We ran r²SCAN on TaNbSe5 in Cmcm (at 1 GPa) and found that its volume per atom is 38.6 Å^3/atom.
When the Nb-Mo compound NbMo in Pm-3m, No. 221 is calculated with DFT-LDA, the volume per atom is 16.0 Å^3/atom.
We ran GGA-PBEsol on SnGeSi in P3m1 and found that its volume per atom is 25.4 Å^3/atom.
When NaZn2 in P6/mmm is calculated with SevenNet-0 (machine-learned potential) (remark: doubtful: it relaxed to a cell whose proportions differ from the given one's by over 8%), the volume per atom is 20.1 Å^3/atom.
In experiments on RuSb2 (Pnnm), the volume is 21.05 Å³/atom (diffraction). When marcasite-type RuSb₂ in Pnnm, No. 58 is calculated with GGA-PBE, the volume per atom is 22.4 Å^3/atom.
We ran GFN1-xTB (tight binding) on C1 Ge1 Si2 in P3m1, No. 156 and found that its volume per atom is 16.5 Å^3/atom.
When Ga2TeSe in P-3m1 (P-3m1 order with 15% unlike pairs) is calculated with PBE+D3(BJ), the volume per atom is 27.3 Å^3/atom.
In the lab, FeSe (P4/nmm) shows a volume of 19.66 Å³/atom (295 K, diffraction). We ran DFT-LDA on PbO-type FeSe (remark: doubtful: the cells may be in different spin or electronic states, so their differences needn't come from the stated change) and found that its volume per atom is 17.2 Å^3/atom.
When the lanthanum rhodium germanide LaRhGe₃ in I4mm, No. 107 is calculated with MACE-MPA-0 (machine-learned potential), the volume per atom is 20.3 Å^3/atom.
When ThCo2Ge2 in P4/nmm (spins ferromagnetic) is calculated with r²SCAN (remark: doubtful), the volume per atom is 16.4 Å^3/atom.
In experiments on MgLa (Pm-3m), the volume is 31.29 Å³/atom (diffraction). When B2 MgLa in Pm-3m, No. 221 is calculated with r²SCAN, the volume per atom is 31.3 Å^3/atom.
We ran GGA-PBE on MgGePBi in R3m (+0.8% uniaxial strain along [1-100]) and found that its volume per atom is 26.5 Å^3/atom.
When ordered BaTi₀.₅Zr₀.₅O₃ in P4/mmm, No. 123 (uniaxial strain ε = -1% along [100]) is calculated with PET-OMAD-S (machine-learned potential), the volume per atom is 13.5 Å^3/atom.
When Pt2Mo-type MoNi₂ is calculated with GGA-PBEsol, the volume per atom is 11.9 Å^3/atom.
When Al4 Ga4 N5 P3 in Pm, No. 6 (uniaxial strain ε = -1.5% along [001]) is calculated with MACE-MPA-0 (machine-learned potential), the volume per atom is 14.2 Å^3/atom.
When the cadmium mercury zinc telluride Cd₃Hg₂Zn₂Te₇ in R3m, No. 160 (under biaxial strain of +1.5% in the (0001) plane) is calculated with CHGNet 0.3.0 (machine-learned potential), the volume per atom is 34.7 Å^3/atom.
When the iron cobalt boride FeCoB₂ in Pmc2₁, No. 26 is calculated with GGA-PBE, the volume per atom is 7.8 Å^3/atom.
When ordered CaZr₀.₅Ti₀.₅O₃ in Amm2, No. 38 is calculated with SevenNet-l3i5+D3(BJ) (machine-learned potential), the volume per atom is 13.3 Å^3/atom.
In the lab, unstrained MnPd2Sb (Fm-3m) shows a volume of 16.48 Å³/atom (diffraction). When L21 MnPd₂Sb (uniaxial strain ε = +0.8% along [001]) is calculated with GGA-PBEsol, the volume per atom is 16.1 Å^3/atom.
We ran GGA-PBEsol on the cobalt nickel silicide Co₂NiSi₆ in Cmcm, No. 63 and found that its volume per atom is 12.7 Å^3/atom.
We ran SevenNet-0 (machine-learned potential) on Nb4BCTe2 in P-3m1 and found that its volume per atom is 16.8 Å^3/atom.
We ran MACE-MPA-0 (machine-learned potential) on the cadmium copper aluminum oxide CdCuAl₄O₈ in F-43m, No. 216 and found that its volume per atom is 10.3 Å^3/atom.
We ran PET-OMat-S (machine-learned potential) on ordered Sc₀.₆In₀.₄N in Immm, No. 71 (under 5 GPa pressure) and found that its volume per atom is 11.8 Å^3/atom.
We ran GGA-PBE on In2Al3P2As3 in Cm (+1.6% uniaxial strain along [001]) and found that its volume per atom is 24.8 Å^3/atom.